compound & symmetry & case & expt. & method & theoretical band gap [eV] \\
\hline
Ge2SiSe6 & C2/c & - & - & r2SCAN+rVV10 & 1.39 \\
CuCd$_2$GaSe$_4$ & I-42m, #121 & start: HSE06 & - & GW (G0W0@HSE06) & 1.29 \\
rocksalt lead telluride & - & - & band gap 0.29 eV (powder, diffuse reflectance) & HSE06+D3 & 1.02 \\
Li2ZnGeTeS3 & P1 & - & - & DFT-HSE06 & 3.03 \\
Nb$_6$FeRh & Pm-3, #200 & - & - & DFT-r2SCAN & 0.00 \\
Fe$_2$AlSi & Pm-3m, #221 & - & - & DFT-r2SCAN & 0.00 \\
Sr15ZnGe16O48 & Cm & - & - & r2SCANh & 2.24 \\
MgHgCd$_2$S$_4$ & I-42m, #121 & - & - & DD-r2SCANH with spin-orbit coupling & 2.69 \\
TlMg8Sc15O32 & R-3m & no spin & - & r2SCAN0 & 6.18 \\
Sn$_6$SiO$_8$ & F-43m, #216 & - & - & DFT-HSE06 & 2.20 \\
Ba$_2$SrSeO$_6$ & Fm-3m, #225 & - & - & DD-r2SCANH with spin-orbit coupling & 5.83 \\
K2SeO4 & Pnma & - & - & r2SCAN+rVV10 & 4.78 \\
MoTeSe & P-3m1 & - & - & DFT-HSE06 & 0.88 \\
BaNb$_2$O$_4$ & Pbcm, #57 & - & - & DFT-HSE06 & 1.44 \\
LiTaSiO$_5$ & P2$_1$/c, #14 & - & - & DFT-HSE06 & 5.53 \\
ZnInAlTe$_4$ & I-4, #82 & - & - & HSE06+D3 & 1.76 \\
Ge$_2$SiS$_6$ & Ibam, #72 & - & - & G0W0 with spin-orbit coupling & 3.28 \\
orthorhombic silicon diarsenide & Pbam, #55 & - & - & DFT-HSE06 & 1.50 \\
ZrGe$_2$O$_6$ & P-31m, #162 & - & - & G0W0 with spin-orbit coupling & 5.87 \\
o'-phosphorus pentoxide & - & - & P2O5 (amorphous): optical gap 8.6 eV (UV absorption edge) & r2SCAN+rVV10 & 6.18 \\
barium hydride (BaH$_2$) & Pnma, #62 & - & - & DFT-r2SCAN & 3.29 \\
ZrGeTe3 & Pnma & - & - & DFT-HSE06 & 0.43 \\
LiLa$_4$AuO$_8$ & Cmmm, #65 & - & - & DFT-HSE06 & 3.37 \\
AuSCN & R3m & - & - & DFT-HSE06 & 2.19 \\
Mg$_3$Al$_{14}$O$_{24}$ & Cm, #8 & - & - & DFT-HSE06 & 6.48 \\
Ba3PdSb2 & Pnma & - & - & G0W0 with spin-orbit coupling & 0.72 \\
TaRh$_5$Ga$_4$ & P4/mmm, #123 & - & - & DFT-r2SCAN & 0.00 \\
La2PdCu3 & Pmma & - & - & DFT-r2SCAN & 0.00 \\
Nb$_5$CuSn$_3$ & P6$_3$/mcm, #193 & - & - & r2SCAN+rVV10 & 0.00 \\
Gd$_3$RuO$_7$ & Cmcm, #63 & - & - & DFT-HSE06 & 2.16 \\
Ba$_2$TaO$_5$ & Pnma, #62 & - & - & DFT-HSE06 & 2.25 \\
CoSi26C27 & F-43m & - & - & DFT-r2SCAN & 0.00 \\